Calculated properties

* wadsleyite-type zinc silicate, under biaxial strain of +1.5% in the (001) plane: PBEsol calculated VBM–CBM gap 2.2 eV; vs measured: unstrained Zn2SiO4 (willemite, R-3): band gap = 5.4 eV
* trigonal Cr<sub>6</sub>N (P-31m, trigonal): OFR2 density of states within about 0.2 eV of the Fermi energy 1.137 states/eV per atom
* monoclinic ZrSeTe (C2, monoclinic): rev-vdW-DF2 (remark: doubtful: it relaxed to a cell whose proportions differ from the given one's by over 8%) atomic volume 28 Å³/atom
* 3R-Nb<sub>2</sub>CS<sub>2</sub>: r2SCAN+D3(BJ) heat of formation -1.1 eV atom⁻¹
* orthorhombic Ni<sub>5</sub>In<sub>3</sub> (Cmmm, orthorhombic), under biaxial strain of -0.8% in the (010) plane: HSEsol calculated VBM–CBM gap 0.0 eV
* monoclinic Ag<sub>4</sub>Al<sub>3</sub>GaTe<sub>8</sub> (Cm, monoclinic), uniaxial strain ∥ [001]: -4.5%: SevenNet-l3i5 (machine-learned potential) atomic volume 31 Å³/atom
* cubic Sr<sub>2</sub>BiTaO<sub>6</sub> (Fm-3m, cubic): MS0 calculated VBM–CBM gap 2.5 eV
* trigonal Ga<sub>2</sub>TeS (P3m1, trigonal), P3m1-ordered, unlike-pair fraction 17%: GW (G₀W₀@r2SCAN) calculated VBM–CBM gap 1.1 eV
* trigonal CoPtPd<sub>2</sub>Si<sub>5</sub> (P3m1, trigonal), uniaxial strain ∥ [0001]: +1.5%: r2SCAN+SOC atomic volume 15 Å³/atom
* tetragonal SrAl<sub>2</sub>ZrO<sub>6</sub> (P4/mmm, tetragonal): SevenNet-0 (machine-learned potential) softest optical mode frequency at q = 0 (negative if unstable) -232.8 cm⁻¹
* BeCu2ZrS4 (C2): mBEEF (remark: doubtful: it includes the strain energy of another functional's geometry) ΔE relative to the I-42m configuration -4.955 meV/atom
* LaFeCN (P4/nmm), at 15 GPa: PET-OMat-S (machine-learned potential) atomic volume 11 Å³/atom
* cubic ZrCu<sub>4</sub>Cd (F-43m, cubic): PET-OMat-S (machine-learned potential) (remark: without LO-TO splitting) highest phonon wavenumber at q = 0 (without LO–TO splitting) 301 cm⁻¹
* L10 NbIr, +2% uniaxial deformation along [001], cell otherwise fixed: MN12-L calculated VBM–CBM gap 0.0 eV; vs measured: unstrained NbIr (phase not stated): band gap = 0 eV (a metal, no gap)
* ordered PdTe0.5Se0.5S (P1, no. 1), P1 atomic arrangement with 67% mixed pairs: AM05 (remark: doubtful: it includes the strain energy of another functional's geometry) ΔE relative to the P21 configuration -8.372 meV/atom
* monoclinic silver tetrachloroaurate (C2/m, monoclinic), uniaxial strain ∥ [001]: +1.5%: PET-OMAD-S+D3(BJ) (machine-learned potential) atomic volume 24 Å³/atom; vs measured: unstrained AgAuCl4 (C2/c): volume = 24.88 Å³/atom (diffraction)
* tetragonal CdZn<sub>3</sub>Te<sub>4</sub> (I-42m, tetragonal): PBEsol length of lattice vector a 6.177 Å, cell parameter along the c axis 12.33 Å, ρ 5.783 g/cc, average nearest-neighbor distance ⟨d<sub>NN</sub>⟩ 2.650 Å
* MgZnPbMnO6 (R3): PBEsol electron effective mass 0.88 m0
* trigonal PtCu<sub>5</sub>In<sub>4</sub> (P3m1, trigonal), lattice parameters set to PtCu<sub>5</sub>Al<sub>4</sub> values: HSE06 calculated VBM–CBM gap 0.0 eV
* tetragonal lithium orthoantimonate (I4/mmm, tetragonal): HSE06 calculated VBM–CBM gap 3.7 eV
* hexagonal molybdenum mononitride (P6<sub>3</sub>/mmc, hexagonal), under biaxial strain of -1% in the (11-20) plane: r2SCAN (11-20) out-of-plane strain 0.715 %
* cubic K<sub>2</sub>NaNF<sub>6</sub> (Fm-3m, cubic): SevenNet-0 (machine-learned potential) heat of formation -1.6 eV atom⁻¹
* tetragonal Pb<sub>2</sub>GaO<sub>3</sub>Br (P4/nmm, tetragonal), at 9 GPa: r2SCAN length of lattice vector a 3.853 Å, cell parameter along the c axis 14.55 Å, ρ 9.408 g/cc, average nearest-neighbor distance ⟨d<sub>NN</sub>⟩ 2.228 Å, average distance from the Pb site to the atoms in its nearest-neighbour shell 2.656 Å
* tetragonal Mo<sub>3</sub>Cr<sub>5</sub> (P4/mmm, tetragonal): MACE-MPA-0 (machine-learned potential) Hill shear modulus 104.3 GPa, aggregate Young's modulus Y (VRH) 278.3 GPa, single-crystal elastic constant C11 490.1 GPa, single-crystal elastic constant C12 175.7 GPa, single-crystal elastic constant C13 178.9 GPa, single-crystal elastic constant C33 473.6 GPa
* triclinic In<sub>4</sub>Hf<sub>2</sub>PbO<sub>12</sub> (P1, triclinic): r2SCAN atomic volume 13 Å³/atom
* triclinic C<sub>10</sub>H<sub>14</sub>N<sub>4</sub>NiO<sub>10</sub> (P-1, triclinic), at 6 GPa: rVV10 (remark: doubtful) m<sub>h</sub>* (harmonic average over directions) 8.203 m0
* Al6MoO12 (R-3): PBEsol (remark: doubtful) electron effective mass 6.25 m0
* monoclinic C<sub>10</sub>H<sub>4</sub>N<sub>2</sub>S<sub>2</sub> (P2<sub>1</sub>/c, monoclinic), under biaxial strain of +2% in the (010) plane: HSE06+D3(BJ) calculated minimum direct energy gap 2.772 eV, m<sub>h</sub>* (harmonic average over directions) 2.683 m0, strain energy per atom 0.471 meV/atom, average in-plane stress (σ<sub>xx</sub> + σ<sub>yy</sub>)/2 (tensile > 0) 0.289 GPa
* tetragonal Mo<sub>5</sub>Ge<sub>3</sub> (I4/mcm, tetragonal), -2.25% uniaxial deformation along [110], cell otherwise fixed: HSE06 density of states within about 0.4 eV of the Fermi energy 0.491 states/eV per atom
* orthorhombic MnFePtCo (Imm2, orthorhombic), uniaxial strain ∥ [100]: -1.2%: LDA total magnetic moment per atom 0.0 μB per atom
* tetragonal ZrTi<sub>2</sub>Si<sub>2</sub> (P4/mbm, tetragonal), uniaxial strain ∥ [001]: -3%: PBEsol density of states within about 0.2 eV of the Fermi energy 0.734 states/eV per atom, strain energy per atom 7.862 meV/atom, stress along the uniaxial loading direction (positive for tension) -5.490 GPa
* FrCsMnF5 (Pmmm), on the lattice of FrRbMnF5: HSE06 calculated VBM–CBM gap 4.2 eV